DFT results

* Ni2FeSbO6 in R3: DFT-HSE06 theoretical band gap 3.29 eV
* Br2Cl3Cs3Rb2 in I4/mmm: DFT-HSE06 theoretical band gap 6.14 eV
* ordered Ga0.25Al0.75N in Pmn2_1: DFT-r2SCAN theoretical band gap 4.19 eV; vs experimental value: Ga0.25Al0.75N (alloy, wurtzite, P63mc): band gap 5.25 eV (film, 300 K, deep-UV photoluminescence)
* HfMgS3 in Fddd: DFT-r2SCAN theoretical band gap 1.39 eV
* Ag2F in P-4m2: DFT-HSE06 theoretical band gap 0.00 eV; vs experimental value: Ag2F (P-3m1): band gap 0 eV (a metal, no gap)
* trigonal FOY: DFT-HSE06 theoretical band gap 6.64 eV; vs experimental value: band gap 7.2 eV (powder)
* chalcopyrite In0.5Ga0.5P: DFT-HSE06 theoretical band gap 2.04 eV; vs experimental value: In0.5Ga0.5P (alloy): band gap 1.99 eV (13 K, direct)
* HfO4RbSc in P-1: DFT-HSE06 theoretical band gap 5.79 eV
* Cl6Cu2LiRh in C2: DFT-HSE06 theoretical band gap 2.38 eV
* Fr2KYCl6 in Fm-3m: DFT-HSE06 theoretical band gap 6.22 eV
* rock-salt CsH, start: HSE06: GW (G₀W₀@HSE06) theoretical band gap 4.85 eV; vs experimental value: band gap 4.4 eV (at zero pressure)
* F6MoSr in I4/m: DFT-r2SCAN theoretical band gap 0.65 eV
* BaBrPSr in R3m: DD-RSH-CAM with spin-orbit coupling theoretical band gap 2.67 eV
* MoNbO4 in I4_1md: DFT-r2SCAN theoretical band gap 0.36 eV
* BiBrH2Na6 in P6_3/mmc: DD-RSH-CAM with spin-orbit coupling theoretical band gap 2.48 eV
* CsPbO(CO3) in P-6: DFT-r2SCAN theoretical band gap 1.58 eV
* defect chalcopyrite Ga2S4Zn: DFT-HSE06 theoretical band gap 3.54 eV
* Cl6K2MnNi in P2_1/c: r²SCAN+U theoretical band gap 2.57 eV
* Bi3LiO6 in P2_1/c: DFT-HSE06 theoretical band gap 2.80 eV
* AlPO4·H2O in P1: DD-r²SCANH theoretical band gap 10.09 eV
* K2Pd3Te4 in Fmmm: DFT-HSE06 theoretical band gap 0.72 eV
* O6Si2Ti in P4_32_12: r²SCANh theoretical band gap 5.86 eV
* La2O3 in R-3c: DFT-r2SCAN theoretical band gap 4.22 eV; vs experimental value: La2O3 (hexagonal, P-3m1): band gap 5.8 eV
* AgBr6NaPd in R3: DFT-HSE06 theoretical band gap 1.42 eV
* Sc2Se3 in C2/m: r²SCAN+rVV10 theoretical band gap 0.84 eV; vs experimental value: Sc2Se3 (Fddd): band gap 2.13 eV
* O2Zn in Pa-3: DFT-HSE06 theoretical band gap 4.47 eV; vs experimental value: O2Zn (Pa-3): band gap 4.6 eV (nanostructure, optical absorption)
* AuBr6CuRb2 in I4/mmm: HSE06 with spin-orbit coupling theoretical band gap 0.73 eV
* CaCsSb in P6_3/mmc: DFT-HSE06 theoretical band gap 1.04 eV
* CuAlPN3 in P21: r²SCANh theoretical band gap 3.14 eV
* brannerite-type MgO6V2: DFT-HSE06 theoretical band gap 4.06 eV
* 1:2 ordered perovskite Ba3MgO9Ta2: DFT-r2SCAN theoretical band gap 3.89 eV
* ordered Na0.4Li0.6N3 in P-1: DFT-HSE06 theoretical band gap 5.12 eV